First-principles data

GaB2P2Sb (P3m1, trigonal) by DFT-PBEsol => volume 16 Å³ per atom
ZnHg5S4TeSe (Pm, monoclinic), at a pressure of 1 GPa by DFT-r2SCAN => volume 26 Å³ per atom
Ni5CoS8 (F-43m, cubic), ε_[110] = +0.8%, uniaxial by DFT-PBEsol => volume 14 Å³ per atom
Ni2MnV (I4/mmm, tetragonal) by MACE-MPA-0 (machine-learned potential) => volume 11 Å³ per atom
Co2Hf2SiGe3 (Amm2, orthorhombic) by PET-OMat-S (machine-learned potential) => volume 16 Å³ per atom
Au4Ti (I4/m, tetragonal), biaxial ε∥ = -2%, (001) plane by PET-MAD-S 1.6 (machine-learned potential) => volume 17 Å³ per atom
C6H8Al2O4 (P-1, triclinic) by rVV10 => volume 10 Å³ per atom
Nb4P5 (I4/m), +0.5% biaxial strain in the (001) plane by GAM => volume 16 Å³ per atom
TiSe5 (Cmcm, orthorhombic), at a pressure of 1 GPa by SCAN+rVV10 => volume 23 Å³ per atom
Ru5Co3Ni2 (Amm2, orthorhombic), Amm2-type order, 50% pairs of dissimilar atoms by DFT-PBEsol => volume 12 Å³ per atom
TiAs4 (Cmmm, orthorhombic) by rVV10 => volume 21 Å³ per atom
CuTa (Pm-3m, cubic) by DFT-HSE06 => volume 15 Å³ per atom
CrMo2W2N5 (P3m1, trigonal), ε_[0001] = +1.5%, uniaxial by GAM => volume 10 Å³ per atom
NaK2P (P63/mmc, hexagonal) by B1WC => volume 30 Å³ per atom
SnAuPd2 (P4/mmm, tetragonal) by DFT-r2SCAN => volume 17 Å³ per atom
Sn2CoCu3Ag2 (Pm, monoclinic), at a pressure of 2 GPa by DFT-r2SCAN => volume 15 Å³ per atom
Mg2PN3 (Cmc21, orthorhombic), ε_[010] = +1.2%, uniaxial by DFT-HSE06 => volume 11 Å³ per atom [measured: unstrained Mg2PN3 (Cmc21): volume 10.87 Å³/atom (diffraction)]
AlRuTi4C2 (P-6m2, hexagonal) by MS1 => volume 13 Å³ per atom
Pt2PdSb2 (R-3m, rhombohedral) by DFT-r2SCAN => volume 20 Å³ per atom
MgPtNiIn (F-43m), at 2 GPa by TM => volume 15 Å³ per atom
PbNa2I4 (Imma, orthorhombic) by BEEF-vdW => volume 40 Å³ per atom
zinc silicon nitride (R-3m, rhombohedral) by PET-OMAD-S (machine-learned potential) => volume 13 Å³ per atom
Pd2YGe2 (I4/mmm, tetragonal) by DFT (LDA) => volume 17 Å³ per atom
Sr3Ag4Si2 (C2/m) by PET-MAD-S 1.6 (machine-learned potential) => volume 26 Å³ per atom